PBE+U gives rutile nickel difluoride a volume per atom of 11.3 Å³ per atom. Measurements on it find a volume of 11.11 Å³/atom (diffraction).